{"formula": "NaLiWO₄", "sg": "I-4", "xc": "DD-RSH-CAM", "computed smallest direct gap [eV]": 9.465}
{"formula": "Sr₂ZnPBi", "sg": "P2₁/m", "xc": "LDA", "remark": "doubtful: the gap is so narrow that the bands may be inverted", "hole mass (harmonic mean over directions) [m_e]": 0.068}
{"formula": "CaAgBi₂", "sg": "P4/nmm", "xc": "PBEsol", "lattice constant a [Å]": 4.602, "lattice constant c [Å]": 9.864, "density [g/cm³]": 8.996, "mean distance to the nearest neighbour [Å]": 3.106}
{"formula": "WGa₁₂", "sg": "Im-3", "xc": "AM05", "energy of formation [eV per atom]": -0.04}
{"formula": "Ca₂FeMoO₆", "sg": "I4/m", "case": "on the lattice of Sr2FeMoO6", "xc": "HSE06", "remark": "doubtful", "largest spin moment on one atom [μB]": 4.067, "experiment": "unstrained Ca2FeMoO6 (P21/c): ordered moment = 4 μB (for Fe, neutron diffraction)"}
{"formula": "Hf₂C", "sg": "P-3m1", "case": "on the lattice of Nb2C", "xc": "HSE06", "density of states within about 0.2 eV of the Fermi level [states/eV per atom]": 0.371, "mean Fermi velocity [10⁵ m/s]": 4.588}
{"formula": "SnPbSi₄CGe₅", "sg": "R3", "case": "+2.4% biaxial strain in the (0001) plane", "xc": "LDA", "density of states within about 0.4 eV of the Fermi level [states/eV per atom]": 0.170}
{"formula": "Zr3IrCoNiAl3", "sg": "P-62c", "xc": "LDA", "remark": "doubtful: it includes the strain energy of another functional's geometry", "energy of formation [eV per atom]": -0.74}
{"formula": "Sm₂ZnSi", "sg": "P4/mmm", "xc": "PBEsol", "density [g/cm³]": 7.169, "mean distance to the nearest neighbour [Å]": 3.096, "lattice constant a [Å]": 4.991, "lattice constant c [Å]": 3.666, "mean distance from the Sm site to its 14 nearest neighbours [Å]": 3.301}
{"formula": "C₇H₆Cl₄N₂O₂", "sg": "Cc", "case": "at 2 GPa", "xc": "DSH", "computed smallest direct gap [eV]": 5.415}
{"formula": "FeCu₂Ga", "sg": "P4/mmm", "case": "on the lattice of FeNi2Ga", "xc": "r2SCAN", "density of states within about 0.2 eV of the Fermi level [states/eV per atom]": 0.537, "mean Fermi velocity [10⁵ m/s]": 4.670, "spin polarisation near the Fermi level [%]": -38.20, "largest spin moment on one atom [μB]": 2.622}
{"formula": "Co3Pt2Pd2Ni", "sg": "P-4m2", "xc": "PBEsol", "net moment [μB per atom]": 0.97}
{"formula": "TiAl3-type Pd₃In", "sg": "I4/mmm", "case": "-3% biaxial strain in the (001) plane", "xc": "MS-B86bl", "volume [Å³ per atom]": 15.7}
{"formula": "Ti₅WRu₄", "sg": "P4/mmm", "case": "at 8 GPa", "xc": "r2SCAN", "volume [Å³ per atom]": 14.3}
{"formula": "Cd₄Sb₂Te", "sg": "I4/mmm", "xc": "PBEsol", "density of states within about 0.2 eV of the Fermi level [states/eV per atom]": 0.631}
{"formula": "MgBeSi2As4", "sg": "I-4", "case": "-2% biaxial strain in the (001) plane", "xc": "mBEEF", "volume [Å³ per atom]": 20.5}
{"formula": "Ti₂NbMoS₈", "sg": "Pmm2", "xc": "r2SCAN+rVV10", "energy of formation [eV per atom]": -1.28}
{"formula": "Mg₂CuAlS₄", "sg": "I-42m", "xc": "r2SCAN-L", "remark": "doubtful", "hole mass (harmonic mean over directions) [m_e]": 1.912}
{"formula": "ordered Zr₀.₅Ti₀.₅PdSi", "sg": "P-4m2", "case": "P-4m2 order with 100% unlike pairs", "xc": "PET-OMat-S (machine-learned potential)", "volume [Å³ per atom]": 17.9}
{"formula": "In₄AlN₄Sb", "sg": "R3m", "case": "-2% biaxial strain in the (0001) plane", "xc": "PET-MAD-S 1.6 (machine-learned potential)", "energy relative to the unstrained cell [meV/atom]": 10.79, "mean in-plane stress, positive in tension [GPa]": -5.012}
{"formula": "Fe₃CoPdNi", "sg": "P4mm", "xc": "r2SCAN", "remark": "doubtful: it includes the strain energy of another functional's geometry", "energy of formation [eV per atom]": -0.04}
{"formula": "SrRh₂Si₂", "sg": "I4/mmm", "xc": "r2SCAN", "elastic constant C33 [GPa]": 84.48, "elastic constant C44 [GPa]": 77.74, "highest zone-centre vibration of the computed cell [cm⁻¹]": 361.4, "Poisson's ratio (Hill average)": 0.191, "longitudinal speed of sound in a polycrystal [km/s]": 5.386, "transverse speed of sound in a polycrystal [km/s]": 3.330}
{"formula": "C₂H₆Zn", "sg": "P2₁/c", "case": "at 4 GPa", "xc": "HSE06+D3", "longest distance from Zn to its first shell of neighbours [Å]": 1.928, "change in volume [%]": -22.34}
{"formula": "Ni4Rh5Cu", "sg": "P4/mmm", "xc": "HSE06", "remark": "doubtful: a missing or small moment may come from starting with too little spin, or none", "density of states within about 0.2 eV of the Fermi level [states/eV per atom]": 0.886}